AlZn2CuP8 [P2_1/c] by hybrid DFT (HSE06) -> calculated min. direct gap 1.11 eV
Ba5B3O9Br [P2_1] by hybrid DFT (HSE06) -> calculated min. direct gap 5.19 eV
olivine-type GaYCaO4 [Pnma] by HSEsol -> calculated min. direct gap 5.37 eV, density 4.55 g/cc, E_hull (compound itself excluded from the hull) -13 meV atom⁻¹
Ba3GeO [Pnma] by hybrid DFT (HSE06) -> calculated min. direct gap 0.59 eV, calculated E_g^SOC 0.57 eV [experiment: optical gap 0.58 eV (at an unstated temperature, by diffuse reflectance, on a polycrystal)]
RuTi4O10 [P4_2/mnm] by hybrid DFT (HSE06) -> calculated min. direct gap 2.19 eV
Mg5Sb4O15 [P1] by hybrid DFT (HSE06) -> calculated min. direct gap 2.94 eV
Zn3BiO3F5 [P2/m] by r2SCAN+rVV10 -> calculated min. direct gap 0.85 eV
Ti5Hg3Br10 [Cm] by hybrid DFT (HSE06) -> calculated min. direct gap 1.08 eV, calculated E_g^SOC 1.00 eV
Al2In2LiAs3Se2 [I-4m2] by hybrid DFT (HSE06) -> calculated min. direct gap 1.82 eV
LaNaO2 [R-3m] by hybrid DFT (HSE06) -> calculated min. direct gap 4.97 eV
K3Mo4Tc2Sb3Se3 [Amm2] by hybrid DFT (HSE06) -> calculated min. direct gap 0.83 eV
ZrBaNaSbO6 [P4/nmm] by hybrid DFT (HSE06) -> calculated min. direct gap 5.24 eV
AlAgPo2 [I-42d] by hybrid DFT (HSE06) -> calculated min. direct gap 0.59 eV
Sc5TlO8 [C2/m] by hybrid DFT (HSE06) -> calculated min. direct gap 3.65 eV, calculated E_g^SOC 3.05 eV
GaInAs2 [Pmc2_1] by hybrid DFT (HSE06) -> calculated min. direct gap 0.75 eV, calculated E_g^SOC 0.66 eV [experiment: Ga0.5In0.5As (alloy): band gap 0.8 eV (polycrystal, 100 K, direct, n = 5e16 to 2.5e18 cm-3, photoconductivity); Ga0.5In0.5As (alloy, F-43m): band gap 0.72 eV (polycrystal, 300 K, direct, n = 5e16 to 2.5e18 cm-3, photoconductivity)]
BaSrTiO4 [P212121], no spin by DFT (r2SCAN) -> calculated min. direct gap 4.93 eV